Calculated properties

formula & space group & method & bulk modulus [GPa] & experiment \\
\hline
Cu$_{2}$GaBSe$_{4}$ & I$\bar{4}$, no. 82 & MACE-MPA-0 (machine-learned potential) & 69 & - \\
tungsten iridium oxide (WIr$_{3}$O$_{8}$) & R$\bar{3}$, no. 148 & SevenNet-0 (machine-learned potential) & 263 & - \\
Ir2GeSi & P21 & SevenNet-l3i5 (machine-learned potential) & 127 & - \\
Ta$_{2}$NbWMo$_{2}$ intermetallic & Cmm2, no. 35 & PBEsol & 245 & - \\
tantalum niobium boride (Ta$_{2}$NbB$_{2}$) & P4/mbm, no. 127 & PET-OMat-S (machine-learned potential) & 252 & - \\
In$_{3}$Ga$_{2}$As$_{3}$Sb$_{2}$ & R3m, no. 160 & PET-OMat-S+D3(BJ) (machine-learned potential) & 51 & - \\
Li$_{4}$Ga$_{4}$Si$_{3}$Ge & P$\bar{4}$3m, no. 215 & PBEsol & 62 & - \\
TiGe$_{2}$O$_{6}$ & C2, no. 5 & SevenNet-l3i5 (machine-learned potential) & 22 & - \\
zirconium titanium platinum silicide (Zr$_{2}$TiPtSi$_{4}$) & Pm, no. 6 & PET-OMat-S (machine-learned potential) & 112 & - \\
Ge$_{2}$SeS & Pm, no. 6 & rVV10 & 39 & - \\
cadmium zinc sulfide (CdZn$_{4}$S$_{5}$) & R3m, no. 160 & PET-MAD-S 1.6 (machine-learned potential) & 70 & - \\
GeSi$_{3}$ & P3m1, no. 156 & GFN1-xTB (tight binding) & 81 & - \\
Zn$_{5}$S$_{4}$Se & Imm2, no. 44 & PET-MAD-S 1.6 (machine-learned potential) & 72 & - \\
Pd6Si2Ge & P-6 & PET-OMAD-S (machine-learned potential) & 181 & - \\
Ca$_{2}$CdC$_{3}$N$_{6}$ & C2/m, no. 12 & PBEsol & 81 & - \\
yttrium gallium indium nitride (YGaIn$_{4}$N$_{6}$) & P$\bar{3}$m1, no. 164 & PET-OMAD-S+D3(BJ) (machine-learned potential) & 182 & - \\
AuCuSn$_{2}$ intermetallic & P$\bar{6}$m2, no. 187 & MACE-MPA-0 (machine-learned potential) & 70 & - \\
K$_{2}$Na$_{2}$H$_{4}$SeS$_{3}$ & Cm, no. 8 & PET-OMat-S+D3(BJ) (machine-learned potential) & 18 & - \\
Ag$_{9}$GaSn$_{2}$ intermetallic & P$\bar{3}$m1, no. 164 & PBEsol & 102 & - \\
Ni & - & PBEsol & 231 & bulk modulus = 177.3 GPa (fcc) \\
monoclinic InGaAl₂Sb₄ & No. 8 & PBEsol & 50 & - \\
zirconium tungsten nitride (ZrW$_{2}$N$_{3}$) & Cmc2$_{1}$, no. 36 & PET-MAD-S 1.6 (machine-learned potential) & 296 & - \\
α-Sn & Fd-3m & r²SCAN & 43 & bulk modulus = 43 GPa (diamond cubic (alpha)) \\
TiSnS$_{2}$Se$_{2}$ & C2/m, no. 12 & LDA & 42 & - \\